* orthorhombic bismuth metasilicate (Cmc2_1): DFT (r2SCAN) high-frequency dielectric constant ε_∞ (r2SCAN) 4.61
* MgSn(BO3)2 (R-3): DFT (r2SCAN) high-frequency dielectric constant ε_∞ (r2SCAN) 3.17
* Ac2MgHfTe6 (P2_1/c): DFT (r2SCAN) high-frequency dielectric constant ε_∞ (r2SCAN) 10.13
* Rb3TlCu2Nb2O2Te6 (P2_1): DFT (r2SCAN) high-frequency dielectric constant ε_∞ (r2SCAN) 5.46
* Cu4Al20TeS31 (R3m): DFT (r2SCAN) high-frequency dielectric constant ε_∞ (r2SCAN) 6.25
* CsNdTe2 (R-3m): DFT (r2SCAN) high-frequency dielectric constant ε_∞ (r2SCAN) 5.96
* BiGeBO5 (P3_1): DFT (r2SCAN) high-frequency dielectric constant ε_∞ (r2SCAN) 4.35
* NaSn2I3Br2 (Cmcm): DFT (r2SCAN) high-frequency dielectric constant ε_∞ (r2SCAN) 5.79
* Li2HgSnTe4 (I-4): DFT (r2SCAN) high-frequency dielectric constant ε_∞ (r2SCAN) 7.39
* LaTaO4 (I41/a): DFT (r2SCAN) high-frequency dielectric constant ε_∞ (r2SCAN) 4.15 [expt.: LaTaO4 (monoclinic P21/c): electronic permittivity = 4.63 (ceramic, 300 K, infrared reflectivity fit)]
* sulvanite-type Cu3VTe4 (P-43m): DFT (r2SCAN) high-frequency dielectric constant ε_∞ (r2SCAN) 10.09
* La2Ti3O9 (I4/mcm): DFT (r2SCAN) high-frequency dielectric constant ε_∞ (r2SCAN) 5.58
* LiCu3Zr2O6 (C2/m): DFT (r2SCAN) high-frequency dielectric constant ε_∞ (r2SCAN) 5.36
* NaCaSbO4 (Pbcn): DFT (r2SCAN) high-frequency dielectric constant ε_∞ (r2SCAN) 3.15
* Zn2SnSiN4 (Pmn2_1): DFT (r2SCAN) high-frequency dielectric constant ε_∞ (r2SCAN) 5.60
* zinc-blende indium monoarsenide (F-43m): DFT (r2SCAN) high-frequency dielectric constant ε_∞ (r2SCAN) 12.94 [expt.: electronic permittivity = 12.3 (cubic)]
* TaAsO4 (P2_1/c): DFT (r2SCAN) high-frequency dielectric constant ε_∞ (r2SCAN) 4.46
* Mg7Zn10As2Te14 (Fmm2): DFT (r2SCAN) high-frequency dielectric constant ε_∞ (r2SCAN) 7.00
* barium silicofluoride (BaSiF6) (R-3m): DFT (r2SCAN) high-frequency dielectric constant ε_∞ (r2SCAN) 2.16
* Ca2HfTiO6 (R3): DFT (r2SCAN) high-frequency dielectric constant ε_∞ (r2SCAN) 4.04
* Li2Ba2SrCaSi2N6 (C2/c): DFT (r2SCAN) high-frequency dielectric constant ε_∞ (r2SCAN) 5.18
* Mg3TeSe2 (P-3m1): DFT (r2SCAN) high-frequency dielectric constant ε_∞ (r2SCAN) 6.42
* LiSi2N3 (Cmc2_1): DFT (r2SCAN) high-frequency dielectric constant ε_∞ (r2SCAN) 4.02
* NaCuTe (P6_3/mmc): DFT (r2SCAN) high-frequency dielectric constant ε_∞ (r2SCAN) 7.60